formula  symmetry  theory  remark  result  expt.
InNbRh₂  Fm3̄m, cubic  r2SCAN+rVV10  -  maximum local moment m_max 0.39 Bohr magnetons; volume magnetization μ0M 0.20 T; absolute spin polarisation at the Fermi level 10 %; energy by which FM order is favored over the best competing order 6 meV per magnetic atom  -
Ag8Cd16PtAl7O32  Cm  DFT-r2SCAN  the magnetic order is undecided  maximum local moment m_max 0.26 Bohr magnetons; volume magnetization μ0M 0.01 T; energy by which FM order is favored over the best competing order -1 meV per magnetic atom  -
Co₅Mn₆Ge  P3m1, trigonal  DFT-r2SCAN  -  maximum local moment m_max 3.31 Bohr magnetons; volume magnetization μ0M 1.55 T; absolute spin polarisation at the Fermi level 85 %; energy by which FM order is favored over the best competing order -109 meV per magnetic atom  -
TcIn₃₆Te₁₇Se₁₈  P3m1, trigonal  r2SCAN+rVV10  the magnetic order is undecided  maximum local moment m_max 2.66 Bohr magnetons; volume magnetization μ0M 0.02 T; energy by which FM order is favored over the best competing order -1 meV per magnetic atom  -
AlGa₂Fe₆  P3̄m1, trigonal  DFT-r2SCAN  -  maximum local moment m_max 2.76 Bohr magnetons; volume magnetization μ0M 1.56 T; absolute spin polarisation at the Fermi level 36 %; energy by which FM order is favored over the best competing order 40 meV per magnetic atom  -
ordered Ba₁.₈₇₅Ca₀.₁₂₅CuO₃  C2, monoclinic  r2SCAN+U  -  maximum local moment m_max 0.50 Bohr magnetons; volume magnetization μ0M 0.00 T  -
La₅Te₃  Pnma, orthorhombic  DFT-r2SCAN  the magnetic order is undecided  maximum local moment m_max 0.12 Bohr magnetons; volume magnetization μ0M 0.04 T; absolute spin polarisation at the Fermi level 7 %  -
CoMnGe₄  I4/m, tetragonal  DFT-r2SCAN  -  maximum local moment m_max 3.58 Bohr magnetons; volume magnetization μ0M 0.12 T; absolute spin polarisation at the Fermi level 34 %; energy by which FM order is favored over the best competing order -67 meV per magnetic atom  -
InMgSc₃  Cmcm, orthorhombic  r2SCAN+rVV10  the magnetic order is undecided  maximum local moment m_max 0.39 Bohr magnetons; volume magnetization μ0M 0.08 T; absolute spin polarisation at the Fermi level 6 %  -
V₁₆NiZn₁₅O₄₈  P1, triclinic  r2SCAN+U  the magnetic order is undecided  maximum local moment m_max 1.65 Bohr magnetons; volume magnetization μ0M 0.19 T; energy by which FM order is favored over the best competing order -3 meV per magnetic atom  -
ReSc₃O  Cmcm, orthorhombic  DFT-r2SCAN  the magnetic order is undecided  maximum local moment m_max 0.04 Bohr magnetons; volume magnetization μ0M 0.03 T; absolute spin polarisation at the Fermi level 24 %  -
9R-MnBaO₃  -  r2SCAN+U  -  maximum local moment m_max 2.57 Bohr magnetons; volume magnetization μ0M 0.00 T; energy by which FM order is favored over the best competing order -64 meV per magnetic atom  MnBaO3 (P63/mmc): ordered moment 1.31 μB (for Mn, 1.7 K, neutron powder diffraction)
ULa₂Te₄  I4̄2d, tetragonal  r2SCAN+rVV10  the magnetic order is undecided  maximum local moment m_max 2.93 Bohr magnetons; volume magnetization μ0M 0.20 T; absolute spin polarisation at the Fermi level 59 %; energy by which FM order is favored over the best competing order 0.0 meV per magnetic atom  -
Cd2Ir2O7  Fd-3m  r2SCAN+rVV10  the magnetic order is undecided  maximum local moment m_max 0.44 Bohr magnetons; volume magnetization μ0M 0.08 T; absolute spin polarisation at the Fermi level 29 %; energy by which FM order is favored over the best competing order -3 meV per magnetic atom  -
Ni3S4  Fd-3m  r2SCAN+rVV10  -  maximum local moment m_max 0.37 Bohr magnetons; volume magnetization μ0M 0.03 T; absolute spin polarisation at the Fermi level 57 %  -
VSe₅  P1̄, triclinic  r2SCAN+rVV10  -  maximum local moment m_max 1.41 Bohr magnetons; volume magnetization μ0M 0.00 T; absolute spin polarisation at the Fermi level 0.00 %  -
Pt₃Ti₇  C2/m, monoclinic  DFT-r2SCAN  -  maximum local moment m_max 0.62 Bohr magnetons; volume magnetization μ0M 0.00 T; absolute spin polarisation at the Fermi level 0.00 %  -
antiperovskite AlCe₃N  -  DFT-r2SCAN  the magnetic order is undecided  maximum local moment m_max 0.79 Bohr magnetons; volume magnetization μ0M 0.00 T; absolute spin polarisation at the Fermi level 0.00 %; energy by which FM order is favored over the best competing order 0.0 meV per magnetic atom  -
MoSi₃₁  Cm, monoclinic  DFT-r2SCAN  the magnetic order is undecided  maximum local moment m_max 1.25 Bohr magnetons; volume magnetization μ0M 0.04 T; energy by which FM order is favored over the best competing order -2 meV per magnetic atom  -
Ni₁₂CoGe₃  P4/mmm, tetragonal  DFT (LDA)  the magnetic order is undecided  maximum local moment m_max 1.80 Bohr magnetons; volume magnetization μ0M 0.32 T; absolute spin polarisation at the Fermi level 58 %; energy by which FM order is favored over the best competing order 2 meV per magnetic atom  -
Fe₄LuB  P6/mmm, hexagonal  DFT-r2SCAN  -  maximum local moment m_max 2.77 Bohr magnetons; volume magnetization μ0M 1.28 T; absolute spin polarisation at the Fermi level 6 %; energy by which FM order is favored over the best competing order 26 meV per magnetic atom  saturation moment per atom 0.87 μB (CeCo4B type, 4.2 K)
popovite (Cu₅O₁₀As₂)  -  r2SCAN+U  -  maximum local moment m_max 0.70 Bohr magnetons; volume magnetization μ0M 0.00 T; energy by which FM order is favored over the best competing order -12 meV per magnetic atom  -
Fe₂Ba₃O₆  R3̄, rhombohedral  r2SCAN+U  -  maximum local moment m_max 3.67 Bohr magnetons; volume magnetization μ0M 0.00 T; energy by which FM order is favored over the best competing order -172 meV per magnetic atom  -
MoCa₆O₈  Fm3̄m, cubic  r2SCAN+U  -  maximum local moment m_max 1.12 Bohr magnetons; volume magnetization μ0M 0.00 T; energy by which FM order is favored over the best competing order -3 meV per magnetic atom  -
Mn₂PmO₆  P3̄1m, trigonal  DFT-r2SCAN  4f moments left out  maximum local moment m_max 2.26 Bohr magnetons; volume magnetization μ0M 0.55 T; absolute spin polarisation at the Fermi level 100 %; energy by which FM order is favored over the best competing order 10 meV per magnetic atom  -
1T-CrSe₂  -  DFT-r2SCAN  -  maximum local moment m_max 2.67 Bohr magnetons; volume magnetization μ0M 0.43 T; absolute spin polarisation at the Fermi level 52 %; energy by which FM order is favored over the best competing order 9 meV per magnetic atom  -
V₂FeAgO₇  P1̄, triclinic  r2SCAN+U  -  maximum local moment m_max 3.98 Bohr magnetons; volume magnetization μ0M 0.00 T; energy by which FM order is favored over the best competing order -4 meV per magnetic atom  -
RuSc₅  C2/m, monoclinic  r2SCAN+rVV10  -  maximum local moment m_max 0.59 Bohr magnetons; volume magnetization μ0M 0.00 T; absolute spin polarisation at the Fermi level 0.00 %; energy by which FM order is favored over the best competing order -17 meV per magnetic atom  -
Al15Sn8MoO32  P1  DFT-r2SCAN  -  maximum local moment m_max 1.12 Bohr magnetons; volume magnetization μ0M 0.04 T  -
Ti2NbMo2  R-3m  DFT-r2SCAN  the magnetic order is undecided  maximum local moment m_max 0.13 Bohr magnetons; volume magnetization μ0M 0.04 T; absolute spin polarisation at the Fermi level 2 %; energy by which FM order is favored over the best competing order 1 meV per magnetic atom  -
Fe₂BaSi₂  I4/mmm, tetragonal  DFT-r2SCAN  -  maximum local moment m_max 2.19 Bohr magnetons; volume magnetization μ0M 0.00 T; absolute spin polarisation at the Fermi level 0.00 %; energy by which FM order is favored over the best competing order -70 meV per magnetic atom  -
Fe₃GeTe₂  P6₃/mmc, hexagonal  r2SCAN+rVV10  -  maximum local moment m_max 2.77 Bohr magnetons; volume magnetization μ0M 0.69 T; absolute spin polarisation at the Fermi level 35 %; energy by which FM order is favored over the best competing order 5 meV per magnetic atom  ordered moment 1.625 μB (for Fe, saturation moment per Fe at 0 K), saturation moment per atom 0.7391 μB (2 K, vibrating-sample magnetometry)